[r2SCAN+rVV10] In2AlSb3 in P42/mnm: energy of formation = -0.13 eV/atom
[r2SCAN] Ti3NbGaGe7 in Imm2: energy of formation = -0.39 eV/atom
[r2SCAN] Mg3Ga4Al2Te12 in P1: energy of formation = -0.62 eV/atom
[r2SCAN+rVV10] Cs2ZnO2 in Ibam: energy of formation = -1.47 eV/atom
[PBEsol] Ca8PbCu7F32 in Cmmm: energy of formation = -2.76 eV/atom
[r2SCAN] MgTa2O6 in R3: energy of formation = -3.09 eV/atom
[r2SCAN] SrCaCdF6 in Imm2: energy of formation = -3.65 eV/atom
[r2SCAN+rVV10] B2SO6 in C2: energy of formation = -1.94 eV/atom
[r2SCAN] LiNiSn in P6_3/mmc: energy of formation = -0.29 eV/atom
[r2SCANh] Al2Cr3O12 in R-3: energy of formation = -2.09 eV/atom
[r2SCAN] Pd4B in Pm-3m: energy of formation = -0.03 eV/atom
[r2SCAN] UReB4 in Pmmm: energy of formation = -0.29 eV/atom
[r2SCANh] Zn7Be24GeTe32 in Cm: energy of formation = -0.48 eV/atom
[r2SCAN+rVV10] TiV2MoO10 in P4/n: energy of formation = -2.54 eV/atom
[rev-vdW-DF2] CaSnF6 in P2_1/c: energy of formation = -3.15 eV/atom
[r2SCAN] clinopyroxene CaMgSi2O6: energy of formation = -3.19 eV/atom; vs observed: formation enthalpy = -3202 kJ/mol (powder, 298.15 K, mean of solution-calorimetry and phase-equilibrium determinations)
[r2SCAN] K2NaSr2GaAs2Te2 in Ibam: energy of formation = -1.15 eV/atom
[r2SCAN+rVV10] K2NaYF6 in P2_1/c: energy of formation = -3.61 eV/atom
[r2SCAN] V4Mo2C5 in C2/m: energy of formation = -0.43 eV/atom
[r2SCAN] NbC in P-6m2, non-spin-polarized: energy of formation = -0.20 eV/atom; vs observed: NbC (B1, Fm-3m): formation enthalpy = -33.7 kcal/mol (298 K)
[r2SCAN] TaRh6Ga5 in Cmmm: energy of formation = -0.68 eV/atom
[r2SCAN] LiTi16Ta5C14O9 in P1: energy of formation = -1.69 eV/atom
[optB86b-vdW] IrPtSn2 in P-3m1: energy of formation = -0.40 eV/atom
[r2SCAN] Zr2Ge2SbTe in P4/nmm: energy of formation = -0.75 eV/atom